Calculated properties

Crystal	Space group	Case	Functional	Result	observed
Al2Ni3PdTa2	P3m1, No. 156	-	r2SCAN	heat of formation -0.5 eV/atom	-
Se2I	C2/m	-	PET-OMat-S+D3(BJ) (machine-learned potential)	heat of formation -0.1 eV/atom	-
AlIn2P2As	Cm, No. 8	-	r2SCAN	heat of formation -0.5 eV/atom	-
RuTiO3	R3c, No. 161	-	PBEsol+U	me* 1.67 m_e	-
NaH2I	P21/m, No. 11	-	r²SCAN+D3(BJ)	me* 0.54 m_e	-
chalcopyrite MgSiN2	I-42d	+2.4% biaxial strain in the (001) plane, other dimensions held	PBEsol	total (electronic + ionic) dielectric constant 10	unstrained MgSiN2 (Pna21): static permittivity = 10 (powder)
Al3B4N6As	R3m, No. 160	-	HSE06	electronic density of states near the Fermi level (within about 0.4 eV) 0.039 states/eV per atom	-
Co3BSn	Pm-3m, No. 221	-	MACE-MPA-0 (machine-learned potential)	bulk modulus K 182 GPa	-
delafossite LaCuO2	R-3m	-	PBEsol	mean atomic volume 18 Å^3/atom	volume = 18.10 Å³/atom (diffraction)
AgCuSiSSe2	P21, No. 4	-	PBEsol	me* 0.13 m_e	-
CTe2	P42/mnm, No. 136	pressure: 2 GPa	HSE06+D3	computed E_gap 0.5 eV	-
V2PdS2Se4	C2/m, No. 12	-	vdW-DF3-opt1	electronic density of states near the Fermi level (within about 0.2 eV) 0.281 states/eV per atom	-
SnHfS2Se2	Cm, No. 8	-	r²SCAN+D3(BJ)	theoretical density 5.851 g cm⁻³; ⟨dNN⟩ 2.578 Å; cell parameter a 13.73 Å; length of lattice vector b 3.707 Å; cell parameter along the c axis 6.516 Å; β (conventional cell) 117.3 deg	-
InSc5N6	P4/mmm, No. 123	-	PBEsol0	computed minimum direct band gap 1.789 eV	-
Tl3Pd4	R-3, No. 148	-	PET-OMAD-S (machine-learned potential)	mean atomic volume 18 Å^3/atom	-
ZnSbP	P3m1, No. 156	-	HSE06	mean atomic volume 20 Å^3/atom	-
Al2CdGeO6	P-3m1, No. 164	-	rev-vdW-DF2	heat of formation -2.2 eV/atom	-
IrErSi3	I4mm, No. 107	uniaxial [001] strain of +0.8%	PBEsol+SOC	net magnetization 0.5 μ_B/atom	-
Cu3W	I4/mmm, No. 139	-	EAM (force field)	mean atomic volume 13 Å^3/atom	-
Fe2Pt3Ni7	C2/m	-	HSE06	computed E_gap 0.0 eV	-
Ge	Im-3m	-	OFR2	electronic density of states near the Fermi level (within about 0.2 eV) 0.490 states/eV per atom; avg. Fermi velocity vF 15.70 10⁵ m/s	-
Pd6TaSb	P4/mmm, No. 123	-	HSE12s	electronic density of states near the Fermi level (within about 0.2 eV) 0.485 states/eV per atom; isotropic shear modulus μ (Hill approximation) 51.57 GPa; Young's modulus (Voigt–Reuss–Hill average) 141.3 GPa; elastic modulus C11 251.5 GPa; elastic modulus C12 158.6 GPa; elastic modulus C13 144.2 GPa	-
K3SiBr7	P4/mbm, No. 127	-	SevenNet-l3i5 (machine-learned potential)	frequency of the lowest Γ-point optical mode (negative values denote imaginary frequencies) -34.15 1/cm	-
SrO4	C2/c	+3.6% shear strain between [100] and [010]	OFR2	electronic density of states near the Fermi level (within about 0.2 eV) 1.044 states/eV per atom; strain energy 0.945 meV atom⁻¹; stress in shear 0.737 GPa	-